Calculated properties

## TaCoIr2 (space group I-4m2)
PET-OMat-S (machine-learned potential) results
average volume per atom: 14.3 Å³ per atom

## Ba2AuAs (space group Fm-3m)
r²SCAN results
crystallographic density D_x: 7.136 g/cm^3
average nearest-neighbour interatomic distance: 3.457 Å
length of lattice vector a: 7.983 Å
mean bond length between the As site and its 8 nearest neighbours: 3.457 Å

## MgTaRu2 (space group P4/mmm)
MACE-MPA-0 (machine-learned potential) results
average volume per atom: 15.7 Å³ per atom

## ScGaBi2S6 (space group Pm)
HSE results
mean interatomic distance between scandium and its 6 nearest neighbouring atoms: 2.576 Å
mean interatomic distance between gallium and its 6 nearest neighbouring atoms: 2.503 Å

## Mg5S4Se (space group R3m)
GGA-PBEsol results
remark: without LO-TO splitting
highest optical phonon frequency at Γ: 400 cm⁻¹

## PdCuZn2 (space group Fm-3m), on the lattice of PdCuAl2
HISS results
electronic DOS in a window of about ±0.2 eV centered on the Fermi energy: 0.244 states/eV per atom
average v_F: 14.20 10⁵ m/s

## Mg2Si (space group P63/mmc)
PET-MAD-S 1.6 (machine-learned potential) results
average volume per atom: 19.2 Å³ per atom
measured: Mg2Si (Fm-3m): volume 21.34 Å³/atom (diffraction)

## YFeSi (space group P4/nmm)
PET-OMat-S (machine-learned potential) results
average volume per atom: 17.7 Å³ per atom

## MgLa3N (space group Pm-3m)
r²SCAN results
remark: doubtful: the average over energy may be far from the value at the Fermi level itself, and can even change the other way
electronic DOS in a window of about ±0.2 eV centered on the Fermi energy: 0.838 states/eV per atom

## TiWCoPt (space group Pmmm)
LDA results
average volume per atom: 13.5 Å³ per atom

## K2CaMgAs2 (space group P-4m2)
GGA-PBEsol results
Voigt–Reuss–Hill shear modulus: 15.50 GPa
E_Hill: 38.93 GPa
elastic stiffness coefficient c11: 55.60 GPa
elastic stiffness coefficient c12: 10.04 GPa
elastic stiffness coefficient c13: 16.33 GPa

## CsNaZnS2 (space group I-4m2)
HSE results
lowest zone-centre optic mode frequency (negative when imaginary): 45.35 cm⁻¹

## Sc5InGaN7 (space group R3m)
PET-OMat-S+D3(BJ) (machine-learned potential) results
elastic stiffness coefficient c44: 94.96 GPa
ν_VRH: 0.261
polycrystalline longitudinal sound velocity: 8.119 km s⁻¹
speed of sound (shear waves, polycrystal): 4.620 km s⁻¹
elastic Debye temperature θ_D: 683.4 K

## BaMnSO (space group P21/m)
GGA-PBEsol results
net magnetic moment μ: 0.00 Bohr magnetons per atom

## Zn4GaGe (space group Pmmm)
PET-OMat-S (machine-learned potential) results
remark: doubtful: it relaxed to a cell whose proportions differ from the given one's by over 8%
average volume per atom: 17.1 Å³ per atom

## YNbSe4 (space group I41/a)
TM results
electron effective mass m*: 1.10 m_e

## Sn3GeS2Se6 (space group P3m1)
r2SCAN+D3(BJ) results
computed minimum vertical band gap: 0.690 eV

## W5Mo3 (space group Im-3m)
MACE-MPA-0 (machine-learned potential) results
ΔE_f: 0.00 eV per atom

## Pb2S3 (space group R-3m), in the unit cell of Sn2S3
r2SCAN+rVV10 results
electronic DOS in a window of about ±0.2 eV centered on the Fermi energy: 0.469 states/eV per atom

## cubic spinel germanium nitride, +2% strain applied along the [001] axis
Hartree-Fock results
E_strained − E_unstrained: 4.399 meV/atom
uniaxial stress σ (positive in tension): 7.293 GPa

## Ca2H2BrI (space group P4mm)
r2SCAN+D3(BJ) results
lowest zone-centre optic mode frequency (negative when imaginary): 70.84 cm⁻¹
average high-frequency dielectric constant: 3.991
long-wavelength index of refraction (isotropic average): 1.998
optical anisotropy Δn (n_e − n_o): -0.035

## Hg3SSe2 (space group P3m1)
r2SCAN-L results
average volume per atom: 29.2 Å³ per atom

## Ga6Se5S (space group P3m1), at 6 GPa
HISS results
computed E_gap: 1.71 eV

## Co4HfZrGe4 (space group Cmmm)
BEEF-vdW results
average volume per atom: 14.7 Å³ per atom

## SnB2ZrS3O3 (space group P1)
HSE results
remark: without LO-TO splitting
highest optical phonon frequency at Γ: 1325 cm⁻¹

## Ir3Ga2Al (space group P4/mmm), +0.75% biaxial strain in the (001) plane
GGA-PBEsol results
average volume per atom: 13.7 Å³ per atom

## Ti2VW (space group Fm-3m)
r²SCAN results
average volume per atom: 15.9 Å³ per atom

## LaAgSi (space group I41md), in the unit cell of LaZnSi
TASK results
computed E_gap: 0.00 eV

## RbCa4P2As (space group P4/mmm)
r2SCAN+SOC results
average volume per atom: 34.3 Å³ per atom

## La2OS2 (space group P4/nmm)
r2SCAN+D3(BJ) results
direction-averaged hole mass m_h (harmonic mean): 1.189 m_e

## InSbS4 (space group P2/m)
optPBE-vdW results
remark: doubtful: the gap is so narrow that the bands may be inverted
electron effective mass m*: 0.53 m_e

## TaZnSi2 (space group P4/mmm)
GGA-PBEsol results
electronic DOS in a window of about ±0.2 eV centered on the Fermi energy: 0.652 states/eV per atom
elastic stiffness coefficient c11: 134.3 GPa
elastic stiffness coefficient c12: 155.4 GPa
elastic stiffness coefficient c13: 136.4 GPa
elastic stiffness coefficient c33: 213.5 GPa
elastic stiffness coefficient c44: 87.07 GPa